Computed values

When HAsOBr2 in P-1, #2 is calculated with r2SCAN+D4, the density is 3.51 g/cm³ and the energy above competing phases is 43 meV/atom.
We ran DFT-PBE on Cs2LuCl5 in Cmcm, #63 and found that its density is 3.27 g/cm³, its energy above competing phases is 8 meV/atom and its cohesive energy is 3.81 eV/atom.
We ran DFT-r2SCAN on ZrOsSi in P-62m, #189 (spin-paired calculation) and found that its shear modulus is 119 GPa and its Young's modulus is 304 GPa.
When zinc indium sulfide (ZnIn2S4) in Imma, #74 is calculated with DFT-PBE, the volume is 22 Å³ per atom. Experimentally, ZnIn2S4 (R3m) has a volume of 22.90 Å³/atom (diffraction).
We ran diffusion Monte Carlo on cohesion (with LDA's fixed nodes) on yttrium oxytelluride (Y2O2Te) in I4/mmm, #139 and found that its cohesive energy by diffusion Monte Carlo is 6.68 eV per atom.
We ran DFT-r2SCAN on Ti5Be2B4 in Cmmm, #65 and found that its volume is 11 Å³ per atom.
We ran DFT-r2SCAN on TlScMo2O8 in P-3m1, #164 and found that its density is 4.35 g/cm³, its energy above competing phases is 7 meV/atom and its cohesive energy is 5.73 eV/atom.
When Mn3ReO6 in Pc, #7 is calculated with DFT-r2SCAN, the density is 6.94 g/cm³, the energy above competing phases is 104 meV/atom and the cohesive energy is 5.27 eV/atom.
We ran DFT-r2SCAN on LiAlSi2O6 in C2/c and found that its energy of formation is -3.0 eV per atom. In experiments on it, the formation enthalpy is -3055 kJ/mol (α-spodumene).
When HoAu3 in C2/m is calculated with DFT-r2SCAN, the volume is 19 Å³ per atom. When HoAu3 (Pmmn) is measured, the volume is 19.13 Å³/atom (diffraction).
We ran DFT-r2SCAN on NaInS2 in R-3m, #166 and found that its bulk modulus is 53 GPa.
When Mg3B2N4 in I213 is calculated with DFT-r2SCAN, the density is 2.20 g/cm³, the energy above competing phases is 117 meV/atom and the cohesive energy is 5.08 eV/atom.
When ScTaMoO7 in P31c is calculated with DFT-r2SCAN, the volume is 21 Å³ per atom.
We ran r2SCAN+U on ZnFe3O4 in C2/c, #15 and found that its largest atomic moment is 3.40 μB, its magnetisation is 0.00 T and its lead of parallel spins over the best other order is -47 meV per magnetic atom.
We ran r2SCAN+rVV10 on barium calcium carbonate (BaCa(CO3)2) in R3m, #160 and found that its theoretical band gap is 4.7 eV.
We ran r2SCAN+U on Mn3Pd2F10 in Pbcn, #60 and found that its energy of formation is -2.3 eV per atom.
We ran DFT-r2SCAN on CsBaF3 in Pnma and found that its net moment is 0.0 μB per atom.
When Li13Cr5O18 in Cm is calculated with r2SCAN+U+rVV10, the volume is 10 Å³ per atom.
When Ca7Co3O10 in P1, #1 is calculated with r2SCAN+U, the largest atomic moment is 2.60 μB, the magnetisation is 0.14 T and the lead of parallel spins over the best other order is -10 meV per magnetic atom.
When LaNiBi in F-43m, #216 is calculated with DFT-r2SCAN, the density is 8.96 g/cm³, the energy above competing phases is 115 meV/atom and the cohesive energy is 4.38 eV/atom.
When Re2Ir3Cu in Amm2, #38 is calculated with DFT-r2SCAN, the energy of formation is 0.0 eV per atom.
We ran r2SCAN+U on Rb2VF4 in I4/mmm, #139 and found that its energy of formation is -3.0 eV per atom.
When Rb2AgMoI6 in Fm-3m, #225 is calculated with DFT-HSE06, the density is 4.80 g/cm³ and the energy above competing phases is 72 meV/atom.
When Li2Al2SeSCl4 in P-1, #2 is calculated with r2SCAN+rVV10, the net moment is 0.0 μB per atom.
We ran r2SCAN+rVV10 on NaRhI4 in P2/c, #13 and found that its volume is 33 Å³ per atom.
We ran r2SCAN+U on Li3Co5O8 in P2/m and found that its net moment is 0.0 μB per atom.
When chromium aluminum carbide MAX phase in P63/mmc, #194 is calculated with DFT-PBE, the volume is 11 Å³ per atom.
We ran DFT-r2SCAN on Am2Mo3Si4 in P21/c, #14 and found that its net moment is 0.0 μB per atom.
When Y3Co13B2 in P6/mmm, #191 is calculated with DFT-r2SCAN, the largest atomic moment is 1.92 μB, the magnetisation is 0.88 T, the size of the spin polarisation at Fermi level is 67 % and the lead of parallel spins over the best other order is 4 meV per magnetic atom.
We ran DFT-HSE06 on V2WO8 in C2, #5 and found that its theoretical band gap is 2.2 eV.
We ran DFT-r2SCAN on NiTaS2 in P63mc, #186 (spin-paired calculation) and found that its bulk modulus is 154 GPa.
When Sr2Fe3O6Cl in P21, #4 is calculated with DFT-r2SCAN, the density is 3.49 g/cm³, the energy above competing phases is 38 meV/atom and the cohesive energy is 5.21 eV/atom.